DFT results

GaZnTiCa [F-43m]
functional: LDA
remark: doubtful
cell volume per atom: 18 Å3/atom

SnCuNi2 [I4/mmm], (001) biaxial strain, ε = +2%
functional: PET-MAD-S 1.6 (machine-learned potential)
cell volume per atom: 13 Å3/atom
observed: unstrained SnCuNi2 (Fm-3m): volume = 13.05 Å³/atom (diffraction)

Ni5Sb [Cmmm]
functional: PET-OMat-S (machine-learned potential)
cell volume per atom: 12 Å3/atom

Sn2Ag2AuSb [R-3m]
functional: PBEsol
cell volume per atom: 23 Å3/atom

Hg5S4Te [I-4]
functional: PBEsol
cell volume per atom: 27 Å3/atom

Ge3Si3C2 [R3m]
functional: MACE-MPA-0 (machine-learned potential)
cell volume per atom: 16 Å3/atom

Ru3YLa2Si6 [C2/m]
functional: PBEsol
cell volume per atom: 18 Å3/atom

Ga3InAsSb3 [R3m], (0001) biaxial strain, ε = -1.5%
functional: PBEsol
cell volume per atom: 28 Å3/atom

CuW7 [C2/m]
functional: HISS
cell volume per atom: 15 Å3/atom

NbKSe3 [R-3]
functional: r2SCAN
cell volume per atom: 29 Å3/atom

W4CuAgAl6 [C2/m]
functional: SOGGA
cell volume per atom: 15 Å3/atom

CuIrLaCa [Amm2]
functional: r2SCAN
cell volume per atom: 24 Å3/atom

Pd2WV [Cmmm]
functional: LDA
cell volume per atom: 14 Å3/atom

AgK2Sb [Cmcm], -1.5% strain applied along the [100] axis
functional: HSE06
cell volume per atom: 35 Å3/atom
observed: unstrained AgK2Sb (C2221): volume = 33.97 Å³/atom (diffraction)

MoVTi6C4 [R3m]
functional: r2SCAN
cell volume per atom: 13 Å3/atom

Heusler Co2FeGe [Fm-3m], -1.2% strain applied along the [110] axis
functional: r2SCAN
cell volume per atom: 12 Å3/atom

Ti2Hf2O [P4/mmm]
functional: PBEsol
cell volume per atom: 16 Å3/atom

Sc2RuCo [P4/mmm]
functional: HSE06
cell volume per atom: 16 Å3/atom

Au2Nb3 [I4/mmm], +1.5% strain applied along the [100] axis
functional: PBEsol
cell volume per atom: 17 Å3/atom
observed: unstrained Au2Nb3 (I4/mmm): volume = 17.34 Å³/atom (diffraction)

NiScLiSi [F-43m], (001) biaxial strain, ε = +2.4%
functional: r2SCAN
cell volume per atom: 14 Å3/atom

NbO [P-6m2]
functional: PBEsol
cell volume per atom: 11 Å3/atom
observed: NbO (Pm-3m): volume = 12.44 Å³/atom (diffraction)

GdCsO2 [P6_3/mmc]
functional: HSE06
cell volume per atom: 19 Å3/atom

Ge2Te2SSe [Cm]
functional: r2SCAN+D3(BJ)
cell volume per atom: 32 Å3/atom

Zn3Y2Mn [P4/mmm]
functional: HSE06
remark: doubtful
cell volume per atom: 21 Å3/atom

In2Al2Sb3As [P-4m2]
functional: r2SCAN
cell volume per atom: 31 Å3/atom

MnTi7Ge4 [C2/m], (001) biaxial strain, ε = -0.8%
functional: HSE06
cell volume per atom: 15 Å3/atom

MgSr2H6 [P-3m1]
functional: SCAN
cell volume per atom: 12 Å3/atom

ScAgSe2 [R3m], +1.5% uniaxial strain along [0001]
functional: PET-OMat-S+D3(BJ) (machine-learned potential)
cell volume per atom: 23 Å3/atom

Al6Pt4RhRu [I4/mmm]
functional: PBEsol
cell volume per atom: 14 Å3/atom

TiGeO4 [I-4m2], (001) biaxial strain, ε = -1%
functional: r2SCAN
cell volume per atom: 11 Å3/atom

Ni2PtTi [Cmcm]
functional: SOGGA11
cell volume per atom: 13 Å3/atom

Zr3Cd2O8 [C2/m]
functional: r2SCAN
cell volume per atom: 14 Å3/atom